DFT results

Crystal & Space group & System & experimental value & Theory & Remark & Theoretical band gap [eV] \\
\hline
Sn$_2$SiS$_2$Se$_4$ & P3m1, No. 156 & at 1 gigapascals & - & HSE06+D3 & - & 0.84 \\
CaMgAu$_2$Ga & F222, No. 22 & - & - & GGA-PBEsol & - & 0.00 \\
In$_3$GaAlN$_5$ & R3m, No. 160 & (10$\bar{1}$0) in-plane biaxial strain of -3% & - & evGW0@r2SCAN & - & 1.03 \\
ZrRh & Cmcm & - & ZrRh (phase not stated): band gap 0 eV (a metal, no gap) & HSE & - & 0.00 \\
Ag$_2$Cu$_2$InSn & I4mm, No. 107 & lattice parameters set to Pd$_2$Cu$_2$InSn values & - & GGA-PBEsol & - & 0.00 \\
AgSn$_2$ & Fm$\bar{3}$m, No. 225 & (111) in-plane biaxial strain of -0.8% & - & r2SCAN+SOC & - & 0.00 \\
Hg4STe3 & P3m1 & - & - & r2SCAN0 & doubtful: the k-mesh, or the interpolation on it, may be too coarse & 0.40 \\
Cu$_2$SbPS$_8$ & C2, No. 5 & - & - & r2SCAN+D3(BJ) & - & 0.92 \\
Si$_2$GeP$_4$ & Imma, No. 74 & - & - & WC & - & 0.00 \\
IBr$_3$ & P$\bar{1}$, No. 2 & - & - & HSE06+D3 & - & 2.27 \\
YMg2SbO6 & R3 & on the lattice of YCd2SbO6 & - & HSE & - & 4.45 \\
Lu2SbTe & R3m & on the lattice of Y2SbTe & - & vdW-DF-cx & - & 0.00 \\
CaMg2As2 & P-3m1 & - & - & HSE & - & 1.93 \\
Sc$_5$Al$_2$N$_7$ & R$\bar{3}$m, No. 166 & - & - & r2SCAN+rVV10 & - & 0.65 \\
wurtzite ZnSe & P63mc & +2% biaxial strain in the (11-20) plane & unstrained ZnSe (wurtzite, P63mc): band gap 2.8 eV (0 K, direct) & DD-RSH-CAM & - & 2.61 \\
Sc$_2$PdAg & P4/mmm, No. 123 & - & - & rMS-RPBEl & - & 0.00 \\
CsMg4PAs2 & P4/mmm & at 1.5 GPa & - & r²SCAN & - & 1.60 \\
Ba2La4SO7 & R3m & +4.5% biaxial strain in the (0001) plane, other dimensions held & - & DD-RSH-CAM & - & 5.48 \\
Sr$_2$Pd & I4/mcm, No. 140 & - & - & DFT-LDA & - & 0.00 \\
Cd3ZnO4 & Cmmm & - & Cd3ZnO4 (alloy, Fm-3m): optical gap 2.8 eV & HSE & - & 0.88 \\
BaAu$_3$Ge & I4mm, No. 107 & - & - & optB86b-vdW & - & 0.00 \\
MgSrNF & R3m, No. 160 & - & - & GLLB-SC & - & 3.76 \\
AlAsGeSe & P3m1, No. 156 & lattice parameters set to AlAsSiSe values & - & DD-RSH-CAM & - & 1.60 \\
Zn$_3$Ge$_5$ & R$\bar{3}$m, No. 166 & - & - & HSE & - & 0.00 \\
Pb$_3$MgSnS$_5$ & R3m, No. 160 & - & - & HSE & - & 0.53 \\
Ga2SeS & P2/m & - & - & revTPSS & - & 1.49 \\
Pd3Pt2AuIn6 & Immm & - & - & HSE & - & 0.00 \\
KRbRuO$_2$Cl$_4$ & I$\bar{4}$m2, No. 119 & - & - & SCAN+rVV10 & - & 1.73 \\
Cu$_2$ZnSiSeSTe$_2$ & Cm, No. 8 & - & - & DFT-LDA & doubtful: the gap is so narrow that the bands may be crossed or inverted & 0.10 \\
MgSe & Cmc2$_1$, No. 36 & - & MgSe (zinc blende, F-43m): band gap 4.05 eV (300 K) & HSE & - & 3.66 \\
defect chalcopyrite ZnAl$_2$Se$_4$ & - & - & band gap 3.52 eV (13 K, optical energy gap) & DD-r2SCANH & - & 3.76 \\
BeCd2Zn2Te5 & R3m & on the lattice of BeHg2Zn2Te5 & - & HISS & - & 2.24 \\